DFT results

PBEsol, at 300 K with vibrations run on lanthanum yttrium ruthenium boride (LaYRu4B4) (space group F222) finished: volume at 300 K with vibrations by PBEsol = 14.53 Å³ per atom
PBEsol, at 300 K with vibrations run on Ti3Mo2Si3N (space group P63/mcm) finished: volume at 300 K with vibrations by PBEsol = 13.30 Å³ per atom
PBEsol, at 300 K with vibrations run on LaMg4Cu intermetallic (space group P-62m) finished: volume at 300 K with vibrations by PBEsol = 23.06 Å³ per atom
PBEsol, at 300 K with vibrations run on zinc palladium gold oxide (ZnPd2AuO6) (space group Cmmm) finished: volume at 300 K with vibrations by PBEsol = 11.41 Å³ per atom
PBEsol, at 300 K with vibrations run on HfTi4Ta intermetallic (space group P6/mmm) finished: volume at 300 K with vibrations by PBEsol = 17.70 Å³ per atom
PBEsol, at 300 K with vibrations run on Y2AlSi2 (space group Immm) finished: volume at 300 K with vibrations by PBEsol = 20.07 Å³ per atom; vs expt.: volume 20.17 Å³/atom (diffraction)
PBEsol, at 300 K with vibrations run on Ho2O2CN2 (space group P-3m1) finished: volume at 300 K with vibrations by PBEsol = 13.58 Å³ per atom
PBEsol, at 300 K with vibrations run on hafnium zirconium nitride (Hf6Zr2N) (space group P-3m1) finished: volume at 300 K with vibrations by PBEsol = 19.99 Å³ per atom
PBEsol, at 300 K with vibrations run on OsBaPF (space group P4/nmm) finished: volume at 300 K with vibrations by PBEsol = 19.29 Å³ per atom
PBEsol, at 300 K with vibrations run on YZn2Al6P8 (space group P3m1) finished: volume at 300 K with vibrations by PBEsol = 19.85 Å³ per atom
PBEsol, at 300 K with vibrations run on LaK2ClF4 (space group P4/mmm) finished: volume at 300 K with vibrations by PBEsol = 20.07 Å³ per atom
PBEsol, at 300 K with vibrations run on vanadium osmium antimonide (V14OsSb) (space group Pm-3m) finished: volume at 300 K with vibrations by PBEsol = 13.53 Å³ per atom